Computed values

With DFT (LDA), we obtain for ferroelectric orthorhombic HfO2 (-1.5% uniaxial strain along [001]) a theoretical Eg of 4.28 eV. Measurements on unstrained HfO2 (phase not stated) find a band gap of 5.8 eV. With rVV10, we obtain for ordered Zr0.5Ti0.5Te2 (P2/m, #10) (+2.4% biaxial strain in the (100) plane, other dimensions held) an average DOS within approximately ±0.2 eV of the Fermi level of 0.413 states/eV per atom, an E(ε) − E(0) of 9.549 meV per atom and an average in-plane stress (tensile positive) of 2.090 GPa. Calculations on intermetallic Pt2Cu (P63/mmc, #194) with TPSS yield an average DOS within approximately ±0.2 eV of the Fermi level of 0.915 states/eV per atom. Calculations on intermetallic NiAu3 (P4/mmm, #123) with EAM (force field) (remark: without LO-TO splitting) yield a maximum zone-center phonon frequency (no LO-TO splitting) of 194 cm-1. With HSE12, we obtain for WPt2 (Immm) (+2% biaxial strain in the (001) plane) an average DOS within approximately ±0.2 eV of the Fermi level of 0.385 states/eV per atom, an average Fermi velocity of 7.559 10⁵ m/s, an E(ε) − E(0) of 23.60 meV per atom and an average in-plane stress (tensile positive) of 12.19 GPa. With SevenNet-l3i5 (machine-learned potential), we obtain for the tantalum niobium molybdenum carbide Ta2NbMoC3 (R3m, #160) a c44 of 89.41 GPa, a polycrystalline Poisson's ratio ν (Hill average) of 0.335, a longitudinal sound speed in the polycrystalline material of 5.849 km/s, an aggregate shear-wave velocity VS of 2.910 km/s and a Debye temperature (elastic) of 419.9 K. With PET-MAD-S 1.6 (machine-learned potential), we obtain for the radium gold indium oxide Ra2AuInO4 (P4/mmm, #123) (+1.5% biaxial strain in the (110) plane, other dimensions held) a lowest ω_opt(Γ) (< 0 if imaginary) of 35.51 cm-1. Calculations on ordered SnCdSe1.5Te0.5 (Pm, #6) with DFT-r2SCAN yield an enthalpy of formation of -0.41 eV/atom. With DFT (LDA), we obtain for orthorhombic OsB2 (Pmmn) (at 1.5 GPa) an average DOS within approximately ±0.2 eV of the Fermi level of 0.206 states/eV per atom. Calculations on BN (Fmm2) with DFT (LDA) yield a theoretical lowest direct bandgap of 4.413 eV. When BN (hexagonal (h-BN), P63/mmc) is measured, the smallest direct gap is 6.4 eV (film, 300 K, photocurrent spectroscopy). Calculations on intermetallic PdNi4 (I4/m, #87) with PBEsol+SOC yield a theoretical Eg of 0.00 eV. Calculations on marcasite-type RuAs2 (+3% uniaxial strain along [001]) with DFT-PBEsol yield a theoretical Eg of 0.39 eV. In the lab, unstrained RuAs2 (Pnnm) shows an optical gap of 0.8 eV (300 K, direct, approximate). Calculations on intermetallic TiRhAl2 (I4/mmm, #139) (at 4.5 GPa) with PBEsol+DMFT yield a largest persistent d-electron local moment in the paramagnet of 0.937 Bohr magnetons and a max. d-shell μ_inst of 1.825 Bohr magnetons. With SevenNet-0 (machine-learned potential), we obtain for intermetallic MnCo2 (Fd-3m, #227) a longitudinal sound speed in the polycrystalline material of 4.588 km/s, an aggregate shear-wave velocity VS of 2.143 km/s and a Debye temperature (elastic) of 311.8 K. Calculations on ordered W0.5Mo1.5Ta0.5Nb0.5 (Cmm2, #35) with HSE03 yield an average volume per atom of 16.2 Å³/atom. Calculations on ordered NaBa0.5Sr0.5Sb (P-4m2, #115) with DFT-r2SCAN (remark: without LO-TO splitting) yield a maximum zone-center phonon frequency (no LO-TO splitting) of 161 cm-1. Calculations on the ruthenium aluminum silicide Ru2AlSi (Fm-3m, #225) (+0.5% uniaxial strain along [110]) with DFT-PBEsol yield a lowest ω_opt(Γ) (< 0 if imaginary) of 190.4 cm-1. With MS0, we obtain for the niobium zirconium titanium nitride NbZr2TiN2 (Amm2, #38) (on the lattice of HfZr2TiN2) an average DOS within approximately ±0.2 eV of the Fermi level of 0.448 states/eV per atom. With AM05, we obtain for LiAu (P4/nmm) (4 + 4 superlattice) an average volume per atom of 17.1 Å³/atom. With PET-OMat-S (machine-learned potential), we obtain for the barium gallium antimonide BaGa2Sb (P4mm, #99) a GH of 16.11 GPa, an isotropic Young's modulus in the Voigt–Reuss–Hill (VRH) scheme of 41.18 GPa, a c11 of 52.13 GPa, a c12 of 20.34 GPa, a c13 of 20.74 GPa and a c33 of 50.35 GPa. With PBEsol0, we obtain for Ni2GeO4 (Fd-3m, #227) (+1% biaxial strain in the (001) plane) a magnetization M of 0.57 μB/atom. Calculations on CaFeOSe (P21, #4) with r²SCAN+rVV10 yield an average volume per atom of 18.5 Å³/atom. With r²SCAN+SOC, we obtain for intermetallic TaW2Ti2 (I4/mmm, #139) an average volume per atom of 16.6 Å³/atom. Calculations on PtIn2 (Fm-3m) (-1.2% biaxial strain in the (111) plane) with DFT-r2SCAN (remark: without LO-TO splitting) yield a maximum zone-center phonon frequency (no LO-TO splitting) of 143 cm-1.